Computed values

CrMn2Ga [Fm-3m]; PBEsol (remark: doubtful; without LO-TO splitting); highest zone-center phonon frequency: 282 cm⁻¹
tetragonal Pb$_{3}$Sn$_{2}$SeTe$_{4}$ [I4mm]; PBEsol (remark: without LO-TO splitting); highest zone-center phonon frequency: 120 cm⁻¹
rhombohedral ordered Cd$_{0.6}$Mg$_{0.4}$Se [R3m], shear strain of +3.6% between the [1-100] and [11-20] directions; PBEsol (remark: without LO-TO splitting); highest zone-center phonon frequency: 303 cm⁻¹
Sr2Ta2O7 [Cmcm], at 10 GPa; r2SCAN (remark: without LO-TO splitting); highest zone-center phonon frequency: 938 cm⁻¹
Ir2AuZn3 [Cmmm]; PBEsol (remark: without LO-TO splitting); highest zone-center phonon frequency: 223 cm⁻¹
ZnB2SiO6 [R-3]; PBEsol (remark: without LO-TO splitting); highest zone-center phonon frequency: 1247 cm⁻¹
hexagonal LaPtSn [P-6m2], biaxially strained by -3.6% in the (11-20) plane; PET-MAD-S 1.6 (machine-learned potential) (remark: without LO-TO splitting); highest zone-center phonon frequency: 179 cm⁻¹
monoclinic RbTaSCl$_{4}$ [C2], biaxially strained by +2% in the (010) plane; r2SCAN (remark: without LO-TO splitting); highest zone-center phonon frequency: 497 cm⁻¹
Heusler ZrAu$_{2}$In [Fm-3m]; r2SCAN (remark: without LO-TO splitting); highest zone-center phonon frequency: 132 cm⁻¹
trigonal HfMoS$_{3}$Te [P3m1], (0001) biaxial strain, ε$_{∥}$ = +1.6%, ε$_{⊥}$ = 0; r²SCAN+rVV10 (remark: without LO-TO splitting); highest zone-center phonon frequency: 383 cm⁻¹
orthorhombic TaW$_{3}$Si$_{8}$ [Pmmm]; PBEsol (remark: without LO-TO splitting); highest zone-center phonon frequency: 438 cm⁻¹
CeFe2Si2 [I4/mmm]; SevenNet-l3i5 (machine-learned potential) (remark: without LO-TO splitting); highest zone-center phonon frequency: 399 cm⁻¹
monoclinic ScGe$_{2}$SbS$_{5}$ [Cm]; PET-OMat-S (machine-learned potential) (remark: without LO-TO splitting); highest zone-center phonon frequency: 293 cm⁻¹
monoclinic HgIn$_{2}$PbBr$_{4}$ [C2/m]; PBEsol (remark: without LO-TO splitting); highest zone-center phonon frequency: 130 cm⁻¹
Rb2KTcO4 [I-4], at 5 GPa; PBEsol (remark: without LO-TO splitting); highest zone-center phonon frequency: 820 cm⁻¹
tetragonal ordered In$_{0.25}$Ga$_{0.5}$Al$_{0.25}$P [I-4]; PET-OMat-S+D3(BJ) (machine-learned potential) (remark: without LO-TO splitting); highest zone-center phonon frequency: 426 cm⁻¹
AsSeCl [P3m1], +1.5% biaxial strain in the (0001) plane; HSE06+D3 (remark: without LO-TO splitting); highest zone-center phonon frequency: 280 cm⁻¹
Ti5In [P-62m], -0.5% biaxial strain in the (0001) plane; PBEsol (remark: without LO-TO splitting); highest zone-center phonon frequency: 257 cm⁻¹
monoclinic ordered Sn$_{0.5}$Si$_{0.5}$PbO$_{4}$ [C2/m]; r2SCAN (remark: without LO-TO splitting); highest zone-center phonon frequency: 738 cm⁻¹
wolframite-type ScTaO$_{4}$ [P2/c], ε_[100] = +1%, uniaxial; r2SCAN (remark: without LO-TO splitting); highest zone-center phonon frequency: 827 cm⁻¹
cubic Ca$_{6}$HfSe$_{2}$S$_{6}$ [Fm-3m]; PET-OMat-S (machine-learned potential) (remark: without LO-TO splitting); highest zone-center phonon frequency: 298 cm⁻¹
orthorhombic ordered LiSn$_{0.5}$Ge$_{0.5}$SeS [Fmm2]; PET-OMAD-S (machine-learned potential) (remark: without LO-TO splitting); highest zone-center phonon frequency: 375 cm⁻¹
SnO2 [I4/m]; r2SCAN (remark: without LO-TO splitting); highest zone-center phonon frequency: 748 cm⁻¹ [measured: SnO2 (rutile, P42/mnm): highest zone-centre phonon 776 cm⁻¹ (B2g Raman)]
monoclinic Sc$_{3}$Se$_{2}$S$_{2}$ [C2/m], biaxially strained by +1% in the (001) plane; MACE-MPA-0 (machine-learned potential) (remark: without LO-TO splitting); highest zone-center phonon frequency: 273 cm⁻¹
kesterite Cu$_{2}$ZnSnSe$_{4}$ [I-4], P = 1.5 GPa; r2SCAN (remark: without LO-TO splitting); highest zone-center phonon frequency: 232 cm⁻¹ [measured: Cu2ZnSnSe4 (I-4) at ambient pressure: highest zone-centre phonon 236 cm⁻¹ (powder, Raman)]
Ta4Mo [R-3m], +2.25% uniaxial strain along [11-20]; SevenNet-l3i5 (machine-learned potential) (remark: without LO-TO splitting); highest zone-center phonon frequency: 171 cm⁻¹
Pb5HgSe3Te3 [P3m1]; PBEsol (remark: without LO-TO splitting); highest zone-center phonon frequency: 136 cm⁻¹
Rb3BAs2 [C2/c], +1.8% shear strain between [001] and [010]; r2SCAN (remark: without LO-TO splitting); highest zone-center phonon frequency: 992 cm⁻¹
B19 TiPt [Pmma], uniaxial strain ∥ [001]: +4.5%, transverse dimensions constant; PBEsol (remark: without LO-TO splitting); highest zone-center phonon frequency: 242 cm⁻¹
trigonal Ga$_{2}$AlAs$_{3}$ [P3m1]; r2SCAN (remark: without LO-TO splitting); highest zone-center phonon frequency: 370 cm⁻¹
cubic MgScCu$_{2}$ [Fm-3m]; HSE06 (remark: without LO-TO splitting); highest zone-center phonon frequency: 268 cm⁻¹
orthorhombic BaCu$_{3}$O$_{4}$ [Cmmm], (010) biaxial strain, ε$_{∥}$ = +3%, ε$_{⊥}$ = 0; PET-OMat-S (machine-learned potential) (remark: without LO-TO splitting); highest zone-center phonon frequency: 486 cm⁻¹